Calculated properties

InGa$_3$Al$_3$Sb$_7$ [Imm2] by PBEsol => theoretical widest DOS gap near the Fermi level E$_F$ 0.381 eV, theoretical E$_{gap}$ (HOMO-LUMO) 0.381 eV
AgGaS2 [Pna21] by GAM => theoretical direct gap E$_g$,dir 1.784 eV [experiment: AgGaS2 (Pna21): band gap 2.7 eV (nanostructure, 295 K, optical absorption)]
Cs2UO2Cl4 [C2/m], neutral Cl vacancy, 36-atom cell, from the pure elements by PBEsol => formation energy 2.7 eV
LiSr$_4$Ta$_2$NbO$_{12}$ [I4/mmm] by PBEsol => theoretical bandgap 2.5 eV
Ir8Pt [I4/mmm], (100) surface, 4.1 Å film by PBEsol => surface energy σ 3.3 J m-2
Hf$_4$Se$_7$Te [P3m1], I replacing Se (I$_\text{Se}$) (site 4 of 7), 1 of 21 replaced by PET-MAD-S 1.6 (machine-learned potential) (remark: doubtful: it includes the strain energy of another functional's geometry) => substitution energy 0.4 eV
Sr$_2$ZnWO$_6$ [I4/m], (1 0 0) facet, slab thickness = 11.1 Å by r2SCAN+D3(BJ)-ATM => theoretical bandgap 2.7 eV
ScIn$_2$AlN$_4$ [R3m], (11$\bar{2}$0) facet, slab thickness = 6.3 Å by HSE06 => theoretical bandgap 0.6 eV
BeZn$_4$S$_5$ [I$\bar{4}$m2], Cu replacing Zn (Cu$_\text{Zn}$) (site 2 of 2), 1 of 20 replaced by r2SCAN => M$_{tot}$ per cell 1 Bohr magnetons, largest local spin magnetic moment μ$_{spin}$ 0.399 Bohr magnetons
AgInBi [F-43m], (110) surface, 4.8 Å film by r2SCAN+SOC (remark: doubtful) => electronic DOS in a window of about ±0.2 eV centered on the Fermi energy 0.568 states/eV per atom
ZrCd [P4/nmm], (1 1 0) facet, slab thickness = 8.7 Å by r2SCAN+rVV10 => surface energy σ 1.6 J m-2
Ta3Nb2VN3 [Cm] by LDA => electronic DOS in a window of about ±0.4 eV centered on the Fermi energy 0.467 states/eV per atom